Simulation summary

Calculations on ZnKHF₂ (P4/mmm, no. 123) with the Bethe-Salpeter equation (on r2SCAN's bands) yield a BSE-calculated electron–hole binding energy of the lowest-lying spin-singlet exciton of 0.659 eV, a splitting between the lowest singlet and the lowest bright exciton of 0.000 meV, a splitting between the lowest singlet and the first non-dark singlet of 0.000 meV, a total oscillator strength of the lowest bright exciton of 2.81 per nm³, a lowest bright exciton oscillator strength for optimally polarised light of 8.4 per nm³ and an exciton singlet–triplet splitting of 401.1 meV.
Calculations on Be₄NaP₃ (Amm2, no. 38) (element: Na) with a learned potential, harmonic, on a structure that the potential relaxed and DFT didn't yield a lowest Γ-point optical phonon frequency from a machine-learned potential (negative if imaginary) of 75 cm-1, a MLIP highest zone-center phonon frequency without the non-analytical correction of 637 cm-1, a minimum phonon frequency over cell-doubling q-points with a machine-learned interatomic potential (negative values denote imaginary frequencies) of 16 cm-1, a largest imaginary phonon frequency from a machine-learning potential (given as negative, 0 if none) of 0 cm-1, a MLIP maximum phonon frequency of 683 cm-1 and an average vibrational frequency calculated with a machine-learned force field of 336 cm-1.
With DFT (r2SCAN), we obtain for CdBaSbH (Pmn2₁, no. 31) a crystallographic density Dx of 5.93 g/cc, a ΔE vs. competing phases of 19 meV per atom and a cohesive energy of 2.74 eV per atom.
With hybrid DFT (HSE06), we obtain for Zr2I3Br (Pmn21) a calculated energy gap of 0.79 eV.
Calculations on GaCuGe₂P₄ (P-42m, no. 111) with DFT (r2SCAN) yield a cell volume per atom of 19.4 Å3/atom.
Calculations on YLiSbAs (P4/nmm, no. 129) with phonons alone in PBEsol, at 300 K yield an electron mean free path λ (300 K) of 22.2 nm.
Calculations on ZnLiSbO₄ (Imma, no. 74) with DFT (r2SCAN) yield an electron density-of-states effective mass of 0.32 m₀, a minimum directional electron effective mass of 0.31 m₀, a heaviest principal electron mass of 0.33 m₀, a splitting between the lowest and next conduction bands at the conduction band minimum of 2.38 eV, a hole DOS mass of 8.85 m₀ and a hole effective mass in the lightest direction of 1.08 m₀.
With r2SCAN+rVV10, we obtain for W₄Mg₃Se₈Br₆ (P312, no. 149) a formation enthalpy of -1.07 eV per atom.
With r2SCAN+rVV10, we obtain for Na2LiAuTe2 (Ibam) a formation enthalpy of -0.83 eV per atom.
With DFT (r2SCAN), we obtain for Ba2ThPoO6 (P21/c) a formation enthalpy of -2.79 eV per atom.
In the lab, SnSe (Fm-3m) shows a volume of 27.27 Å³/atom (diffraction). With DFT (r2SCAN), we obtain for SnSe (Pmn2₁, no. 31) a cell volume per atom of 29.6 Å3/atom.
With r2SCAN+rVV10, we obtain for PdCsCl₃ (Pm-3m, no. 221) (NM calculation) a cell volume per atom of 24.6 Å3/atom.